DFT results

compound, symmetry, system, functional, computed band gap [eV], measured
hexagonal Mo3 Rb1 Se3, "P63/m, #176", -, r2SCAN+D3(BJ)-ATM, 0.0, -
Pt5 Ti1, -, "(100)-oriented film, ~10 Å thick, outermost Pt replaced by Cu", PBEsol, 0.0, -
orthorhombic copper(I) telluride (Cu2Te), "Cmcm, #63", "2D slab, 2L", HSE06+D3(BJ), 0.0, bulk Cu2Te (phase not stated): optical gap 1.08 eV
Pt3Al, Pm-3m, "(311) surface, 5.8 Å film", HISS, 0.0, -
tetragonal B2 Ir1 La1 Ru1(100), "I-4m2, #119", 3.9 Å thick, SG4, 0.0, -
monoclinic ordered InAs0.25Sb0.75(010), "C2/m, #12", 8.3 Å thick, LDA, 0.0, -
rhombohedral Pb4 Se4 Sn1 Te1, "R-3m, #166", -, HSE06, 0.6, "Pb4 Se4 Sn1 Te1 (alloy, Fm-3m): band gap 0.14 eV (300 K, handbook value)"
trigonal Au6 Ca2 Sb1(10-10), "P-3m1, #164", 22.0 Å thick, HSE06, 0.0, -
tetragonal As1 Te1 U1(100), "P4/nmm, #129", 8.1 Å thick, r2SCAN, 0.0, "bulk As1 Te1 U1 (UGeTe type, I4/mmm): band gap 0 eV (metallic, no gap)"
orthorhombic Al2 Ga3 P3 Sb2, "Imm2, #44", -, PBEsol, 0.6, -
La1 Pt1, -, "(110)-oriented film, ~13 Å thick, outermost La replaced by Gd", HISS, 0.0, -
trigonal Cd2 H2 O3, "P-3m1, #164", "2D slab, 1-layer", GW (G0W0 from PBE), 2.6, -
monoclinic Ni3 Rh1 Ru1, "Cm, #8", -, r2SCAN, 0.0, -
triclinic C1 Hf4 N2, "P1, #1", -, r2SCAN, 0.0, -
tetragonal Mo1 Ni1 Pd1 Pt1, "P4mm, #99", -, HISS+SOC, 0.0, -
rhombohedral Al4 Co1 Ni2(0001), "R-3m, #166", 6.5 Å thick, rev-vdW-DF2, 0.0, -
triclinic scandium thiophosphate (ScPS4), "P-1, #2", -, HSE06+D3, 2.9, -
orthorhombic Ge2 Pt1 Rh1(010), "Pmn21, #31", 11.1 Å thick, HSE06, 0.0, -
tetragonal Hf1 N1 Ta1, "P4/nmm, #129", -, optB88-vdW, 0.0, -
trigonal Ge1 O1 Se1, "P31, #144", -, HSE06, 2.5, -
monoclinic Cd1 Hg1 O3 Zn1, "C2/m, #12", -, HSE06, 1.6, -
Ti2F3I3, Amm2, -, r2SCANh, 1.3, -
monoclinic Cd3 Li1 O4 Rb1(010), "Cm, #8", 7.3 Å thick, PBEsol, 1.1, -
orthorhombic Cs1 N1 O3 Os1(010), "Pnma, #62", 3.6 Å thick, HSE06, 4.7, -